Simulation summary

Ba2ZnTeO6 [Fm-3m, No. 225] | PBEsol | average volume per atom: 13.5 Å^3/atom
ordered CdS0.5Se0.5 [I212121, No. 24] | PBEsol | average volume per atom: 26.5 Å^3/atom
intermetallic MoFeCo3Cu3 [P-4m2, No. 115] | MACE-MPA-0 (machine-learned potential) | average volume per atom: 11.9 Å^3/atom
delafossite CuRhO2, (0001)-plane biaxial strain: +1.5% | PBEsol | average volume per atom: 11.7 Å^3/atom; vs measured: unstrained CuRhO2 (R-3m): volume 11.71 Å³/atom (diffraction)